{"compound": "TaNi₄", "space_group": "R3̄m, no. 166", "method": "r2SCAN", "net magnetic moment [μB/atom]": 0.5}
{"compound": "In₂Ga₃P₅", "space_group": "Cm, no. 8", "method": "HSE06", "calculated smallest direct gap [eV]": 2.053, "observed": "Ga0.6In0.4P (alloy, F-43m): optical gap 1.85 eV (continuous film 3-3.5 nm thick on GaP(111), made by In ion implantation and annealing, optical absorption edge extrapolation)"}
{"compound": "T′-lanthanum cuprate", "system": "under +2.4% shear between [100] and [001]", "method": "PBEsol", "density of states within about 0.2 eV of the Fermi level [states/eV per atom]": 0.120, "energy relative to the unstrained cell [meV/atom]": 1.207}
{"compound": "Cu2CdGeS2Te2", "space_group": "Fmm2", "system": "+1.5% uniaxial strain along [001]", "method": "HSE06", "volume [Å³/atom]": 24}
{"compound": "TaNi5", "space_group": "P4/mmm", "method": "r2SCAN", "formation energy [eV/atom]": -0.1}
{"compound": "chalcopyrite cadmium tin arsenide", "space_group": "I4̄2d, no. 122", "method": "HSE06", "calculated band gap [eV]": 0.3, "observed": "band gap 0.26 eV"}
{"compound": "Pb₄SnSe₂Te₃", "space_group": "Imm2, no. 44", "method": "r2SCAN", "lattice constant a [Å]": 4.487, "lattice constant b [Å]": 6.397, "lattice constant c [Å]": 22.50, "density [g/cm³]": 7.651, "mean distance to the nearest neighbour [Å]": 3.118}
{"compound": "CdMnSe₂", "space_group": "Cm, no. 8", "system": "(001)-plane biaxial strain: +1.6%, cell clamped out of plane", "method": "PBEsol", "remark": "doubtful", "hole mass (harmonic mean over directions) [m_e]": 0.392}
{"compound": "Cs₂CoSeSF", "space_group": "Cm, no. 8", "system": "-1% uniaxial strain parallel to [112̄0]", "method": "r2SCAN+rVV10", "calculated smallest direct gap [eV]": 1.306}
{"compound": "WMo₂Ru₂", "space_group": "I4mm, no. 107", "method": "PET-OMat-S (machine-learned potential)", "lowest optical phonon at the zone centre (negative if imaginary) [cm⁻¹]": 85.56}
{"compound": "La₃Y₂GaO₉", "space_group": "P3m1, no. 156", "method": "MACE-MPA-0+D3(BJ) (machine-learned potential)", "lowest optical phonon at the zone centre (negative if imaginary) [cm⁻¹]": -98.31}
{"compound": "Ti₅C₂N₃", "space_group": "Immm, no. 71", "system": "biaxially strained by +3% in the (001) plane", "method": "r2SCAN", "volume [Å³/atom]": 10}